{"compound": "Ni4TiAl3", "space_group": "Im-3m", "method": "PET-OMat-S (machine-learned potential)", "bulk elastic modulus [GPa]": 156}
{"compound": "Li3Ni4O4F3", "space_group": "I4/mmm", "method": "r2SCAN", "largest single-site spin moment (m_max) [Bohr magnetons]": 1.610}
{"compound": "CdZn3S4", "space_group": "Pm", "system": "-2.4% biaxial strain in the (100) plane", "method": "PBEsol", "a [Å]": 6.455, "b-axis length [Å]": 3.759, "unit cell dimension c [Å]": 6.561, "theoretical density [g/cm3]": 4.556, "average nearest-neighbor distance ⟨dNN⟩ [Å]": 2.321, "minimum first-shell coordination distance d_min of Zn [Å]": 2.275}
{"compound": "Pb2ZrTiO6", "space_group": "P4mm", "method": "GW (G₀W₀@PBE)", "computed band gap Eg [eV]": 3.6}
{"compound": "YSc2N3", "space_group": "P-3m1", "system": "-2% uniaxial strain along [0001]", "method": "PBE", "strain energy Es [meV per atom]": 5.583, "axial stress under uniaxial loading (tensile positive) [GPa]": -6.925}
{"compound": "BaAg2ZrTe4", "space_group": "Cmm2", "system": "+1% uniaxial strain along [100]", "method": "PBE", "remark": "without LO-TO splitting", "maximum zone-center phonon frequency (no LO-TO splitting) [cm⁻¹]": 230}
{"compound": "ilmenite-type NiTiO3", "system": "+2.4% biaxial strain in the (0001) plane", "experiment": "unstrained NiTiO3 (R-3): volume 10.11 Å³/atom (diffraction)", "method": "PET-OMat-S (machine-learned potential)", "mean atomic volume [Å3/atom]": 11}
{"compound": "YSc2InN4", "space_group": "I-4m2", "system": "+1% biaxial strain in the (001) plane", "method": "LDA", "strain energy Es [meV per atom]": 2.863, "average in-plane stress (tensile positive) [GPa]": 3.664}
{"compound": "In2AsSb", "space_group": "P4mm", "system": "started as P4mm", "method": "SevenNet-l3i5 (machine-learned potential)", "mean atomic volume [Å3/atom]": 27}
{"compound": "Cs2LiInCl6", "space_group": "Fm-3m", "system": "at 1.5 GPa", "method": "HSE03", "computed direct gap Eg,dir [eV]": 3.964}
{"compound": "WGeSi", "space_group": "Cm", "system": "+1% uniaxial strain along [010]", "method": "rSCAN", "density of electronic states g(E) within roughly 0.2 eV on either side of the Fermi level [states/eV per atom]": 0.104}
{"compound": "TlCrS2", "space_group": "R-3m", "method": "PBEsol", "remark": "not the ground state; doubtful", "density of electronic states g(E) within roughly 0.4 eV on either side of the Fermi level [states/eV per atom]": 0.618}
{"compound": "In3AlAs4", "space_group": "R3m", "system": "-2.4% biaxial strain in the (0001) plane", "method": "PBEsol", "remark": "doubtful: the gap is so narrow that the bands may be crossed or inverted", "computed direct gap Eg,dir [eV]": 0.025}
{"compound": "wurtzite CdTe", "space_group": "P6_3mc", "experiment": "CdTe (wurtzite, P63mc): band gap 1.53 eV (nanostructure, micro-photoluminescence)", "method": "HSE06", "computed direct gap Eg,dir [eV]": 1.437}
{"compound": "γ-Si3N4", "space_group": "Fd-3m", "system": "-1.2% biaxial strain in the (001) plane", "experiment": "unstrained Si3N4 (P63/m): volume 10.39 Å³/atom (200 K, diffraction)", "method": "PET-OMat-S+D3(BJ) (machine-learned potential)", "mean atomic volume [Å3/atom]": 8}
{"compound": "LaMn2Ge2", "space_group": "I4/mmm", "system": "spins ferromagnetic", "method": "r2SCAN", "remark": "doubtful: it includes the strain energy of another functional's geometry", "E_f [eV atom⁻¹]": -0.5}